Simulation summary

formula  space group  case  theory  calculated energy band gap [eV]  measured
CdI2-type SiS2  -  -  PBEsol+D3(BJ)  1.13  -
SrPd2P2  #123  -  HSE03+SOC  0.00  SrPd2P2 (I4/mmm): band gap = 0 eV (a metal, no gap)
SrCdZnSi2  I-4m2  -  HSE  0.00  -
1T-HfSe2  #164  +0.5% axial strain in the [0001] direction  rev-vdW-DF2  0.34  unstrained HfSe2 (P-3m1): band gap = 1.1 eV
Sc3AlN4  #221  at p = 5 GPa  HSE  1.38  -
In3Al2As5  #119  lattice fixed to that of In3Al2P5  B3PW91  2.02  -
AuPdCuSn  #119  -  HSEsol  0.00  -
Zr2S  #194  -  HSEsol  0.00  -
GeSn6C  #156  (0001)-plane biaxial strain: +1.2%  HSE03  0.00  -
MgO2  Pa-3  -  DFT-LDA  4.03  MgO2 (Pa-3): optical gap = 4.41 eV (nanostructure, UV-Vis absorption)
LiAlO2  #156  -  HSE  7.58  -
Rb2PtSe2  #71  -  DD-RSH-CAM  2.74  -